crystal	space group	system	theory	remark	result	lab value
Pb₄HgSe₅	I4/mmm	-	HSE03	-	theoretical band gap 0.0 eV	-
Ge₂SbGaTe₅	P3m1	-1.6% biaxial strain in the (0001) plane	DFT-PBE	-	density of states within about 0.2 eV of the Fermi level 0.320 states/eV per atom	-
MgBi₂TiS₆	R3	-	DFT-HSE06	-	theoretical band gap 1.5 eV	-
ZnGeBr₅Cl	-	isolated sheet	HSE06@PBE	-	theoretical band gap 2.7 eV	-
CoIr₃Si₄	Pm	on the lattice of CoNi3Si4	DFT-PBEsol	-	theoretical band gap 0.0 eV	-
Fe	Fm-3m	-	PET-OMat-S (machine-learned potential)	-	shear modulus (Hill average) 99.89 GPa; Young's modulus (Hill average) 229.3 GPa; elastic constant C11 168.5 GPa; elastic constant C12 78.55 GPa; elastic constant C44 169.1 GPa; Poisson's ratio (Hill average) 0.148	Fe (Im-3m): shear modulus = 80 GPa (average value for common material), Poisson's ratio = 0.28 (welded); Fe (α, Im-3m): Young's modulus = 200 GPa
Ga₂O₃	R3m	on the lattice of Al2O3	PET-OMat-S+D3(BJ) (machine-learned potential)	-	lowest optical phonon at the zone centre (negative if imaginary) 126.9 cm⁻¹	-
rock-salt MgSe	Fm3̄m	-	DFT-PBE	-	formation energy -1.2 eV per atom	formation enthalpy = -272 kJ/mol (NaCl type (B1), 298 K)
half-Heusler YPtSb	-	+2% biaxial strain in the (001) plane, other dimensions held	r2SCAN+SOC	-	lowest optical phonon at the zone centre (negative if imaginary) 110.9 cm⁻¹	-
ordered Y₃Sc₀.₅Al₀.₅N₄	C2/m	-3% uniaxial strain along [001], other dimensions held	DFT-PBEsol	doubtful: the gap is so narrow that the bands may be crossed or inverted	theoretical smallest direct gap 0.299 eV	-
Ba₂NbSnO₆	P4/mmm	at 15 GPa	DFT-PBE	-	volume 13 Å³ per atom	-
LaSb₂	Cmcm	-1% biaxial strain in the (001) plane	DFT-PBEsol	-	longest distance from La to its first shell of neighbours 3.612 Å; strain normal to the (001) plane 0.951 %	-
CaSnPbCl₆	P312	-2.4% biaxial strain in the (0001) plane	revTPSS	-	hole mass (harmonic mean over directions) 0.906 m_e	-
ScIn2AlO6	R3	-	SevenNet-l3i5 (machine-learned potential)	-	shear modulus (Hill average) 72.13 GPa; Young's modulus (Hill average) 189.6 GPa; elastic constant C11 296.0 GPa; elastic constant C12 152.1 GPa; elastic constant C13 106.5 GPa; elastic constant C33 234.7 GPa	-
CdSnO3	R32	-	PBE+D3(BJ)	doubtful: the gap is so narrow that the bands may be inverted	hole mass (harmonic mean over directions) 1.782 m_e	-
GaBP₂	R3m	-	PET-OMAD-S (machine-learned potential)	-	formation energy -0.2 eV per atom	-
Pb₂CdSSe₂	Immm	-	r2SCAN0	-	theoretical smallest direct gap 2.311 eV	-
Co4GaGe3	Pmc21	-	DFT-PBE	-	longest distance from Ga to its first shell of neighbours 2.976 Å	-
2H β-CuCNS	-	-	GW (G0W0 from PBE)	-	theoretical smallest direct gap 3.166 eV	CuCNS (rhombohedral beta-CuCNS, R3m): smallest direct gap = 3.84 eV (film, UV-vis absorption)
ordered SnSSe₀.₅Te₀.₅	P3m1	P3m1 order with 10% unlike pairs	PBE+D3(BJ)	-	density 5.611 g/cm³; mean distance to the nearest neighbour 2.699 Å; lattice constant a 3.799 Å; lattice constant c 24.06 Å	-
h-MgO	P63/mmc	-2.4% biaxial strain in the (11-20) plane, other dimensions held	DFT-PBE	-	static dielectric constant 6	unstrained MgO (periclase, Fm-3m): static permittivity = 9.8
IrCoAl₂	P4/mmm	-	SevenNet-0 (machine-learned potential)	-	volume 13 Å³ per atom	-
Ag₂PbGeTe₄	Ama2	-	DFT-PBEsol	-	formation energy -0.1 eV per atom	-
rock-salt TiC	-	+0.75% biaxial strain in the (001) plane	PET-OMat-S (machine-learned potential)	-	energy relative to the unstrained cell 1.819 meV/atom; mean in-plane stress, positive in tension 3.783 GPa	-